{"compound": "rhombohedral sodium lanthanum oxide", "space_group": "R-3m", "method": "DFT-HSE06", "calculated smallest direct band-gap energy Eg,dir [eV]": 5.86}
{"compound": "tetragonal RbPdH2", "space_group": "P4/mmm", "method": "r²SCAN+rVV10", "plasma energy (minimum over polarisation directions) [eV]": 1.39, "solar absorptance of a flat surface [%]": 46, "quasi-static Q_LSPR (−ε1/ε2) at 1064 nm": 8.27, "power reflection coefficient at 1064 nm [%]": 68, "visible light transmission (VLT) at 10 nm film thickness [%]": 78, "reflectance difference between polarizations at 1064 nm [points]": 83}
{"compound": "monoclinic Ca2PdTiO6", "space_group": "P2_1/c", "method": "r²SCAN, of the electrons alone, at long wavelengths", "refr. index": 2.805, "n_max − n_min": 0.083}
{"compound": "orthorhombic cadmium diphosphide", "space_group": "Pna2_1", "method": "DFT-HSE06", "calculated electronic band gap [eV]": 2.11, "measured": "CdP2 (P43212): band gap 2.02 eV (single crystal, 293 K)"}
{"compound": "K2Pd3O4", "space_group": "R-3m", "method": "DFT-r2SCAN", "crystallographic density Dx [g/cc]": 4.77, "formation energy with respect to competing phases [meV per atom]": 77, "cohesive energy per atom [eV/atom]": 3.70}
{"compound": "cubic LiNiGa2", "space_group": "Fm-3m", "method": "DFT-r2SCAN", "minimum over directions of the r2SCAN phonon-limited resistivity ρ at 300 K [μΩ-cm]": 7.17, "r2SCAN electrical resistivity anisotropy ratio (max/min)": 1, "phonon contribution to the resistivity at 77 K (Ziman formula, r2SCAN meta-GGA) [μΩ-cm]": 1.13, "phonon-limited (1/ρ)(dρ/dT) at T = 300 K from r2SCAN [% per K]": 0.37, "Drude momentum relaxation time at T = 300 K calculated with r²SCAN [fs]": 13.0, "intraband plasma energy at the r2SCAN level [eV]": 7.26}
{"compound": "NbBO4", "space_group": "I41/amd", "system": "temperature: 300", "method": "DFT-r2SCAN", "Γ_4ph/Γ_total of heat-carrying phonons at 300 K (r2SCAN, BTE) [%]": 2, "Λ50 at 300 K (phonon BTE, r2SCAN) [nm]": 108.9}
{"compound": "hexagonal NH4GaH3Br", "space_group": "P6_3mc", "method": "HSE06+D3", "net spin moment [μB/atom]": 0.00}
{"compound": "orthorhombic Be(SeCN)2", "space_group": "Fdd2", "method": "r²SCAN+rVV10", "remark": "without LO-TO splitting", "ω_max(Γ) [1/cm]": 2210}
{"compound": "CsTaO3", "space_group": "R3m", "method": "DFT-r2SCAN", "high-frequency dielectric constant": 4.45, "lowest zone-centre optical mode frequency [1/cm]": 145, "highest zone-centre vibrational frequency including the LO shift [1/cm]": 716, "average frequency of the IR-active modes [1/cm]": 345}
{"compound": "triclinic Y2Zr3O9", "space_group": "P1", "method": "r²SCAN, of the electrons alone, at long wavelengths", "refr. index": 2.123, "n_max − n_min": 0.040}
{"compound": "trigonal ScCuBeP2", "space_group": "P3m1", "method": "DFT-PBEsol", "intrinsic (phonon-limited) resistivity along the easy transport direction at 300 K [μΩ-cm]": 47.42, "maximum-to-minimum directional resistivity ratio": 1.08, "phonon-limited electrical resistivity at 77 K from the Ziman formula [μΩ-cm]": 4.48, "temperature coefficient of the phonon-limited resistivity at 300 K [% per K]": 0.418, "Drude scattering time τ at 300 K [fs]": 33.4, "ħω_p (PBEsol) [eV]": 1.72}
{"compound": "trigonal BeAuScS3", "space_group": "P-3m1", "method": "DFT-r2SCAN", "average volume per atom [Å³/atom]": 19.5}
{"compound": "orthorhombic SrInPO4", "space_group": "Pnma", "method": "r²SCAN+rVV10 with independent particles and HSE06's gap, at long wavelengths", "independent-particle birefringence Δn in the long-wavelength limit": 0.088, "static refractive index in the independent-particle approximation": 1.99}
{"compound": "monoclinic NaSbSe2", "space_group": "Cc", "method": "r²SCAN+rVV10", "calculated electronic band gap [eV]": 0.90, "measured": "NaSbSe2 (Fm-3m): band gap 1.3 eV (298 K, approximate)"}
{"compound": "RuBe12", "space_group": "I4/mmm", "method": "DFT-PBE", "current spin polarization P (majority minus minority) [%]": 0.0}